Computed values

At the PBEsol level, CoNi3GeSi3 (space group Pm, #6) (+4.5% shear strain between [100] and [010]) shows a theoretical band gap Eg of 0.00 eV. At the PBE+D4 level, CuInSSe (space group R3m, #160) (-1% uniaxial strain along [11-20]) shows a theoretical band gap Eg of 0.00 eV. As measured, unstrained CuInSSe (alloy, I-42d) has a band gap of 1.2 eV. According to HSE06@PBE, BaCdF2Cl2 (space group R-3m, #166) (on the lattice of BaHgF2Cl2) has a theoretical band gap Eg of 5.17 eV. At the GW (G₀W₀@PBE) level, zincblende zinc(II) sulfide (space group F-43m, #216) (at 2 GPa) shows a theoretical band gap Eg of 3.23 eV. Experiment gives ZnS (cubic, F-43m) at ambient pressure a band gap of 3.8 eV (single crystal). At the HSE06@PBE level, ordered LiCd0.5Zn0.5F3 (space group R3, #146) (+1.6% uniaxial strain along [11-20]) shows a theoretical band gap Eg of 6.26 eV. According to r²SCAN, ordered Mg0.5Cd0.5Te (space group P4/mmm, #123) (-1% uniaxial strain along [001]) has a theoretical band gap Eg of 0.00 eV. At the r2SCAN0 level, HfGeTi2O8 (space group Pmm2, #25) (+1.5% shear strain between [010] and [001]) shows a theoretical band gap Eg of 4.99 eV. At the HSE06@PBE level, cubic perovskite SnHfO3 shows a theoretical band gap Eg of 2.76 eV.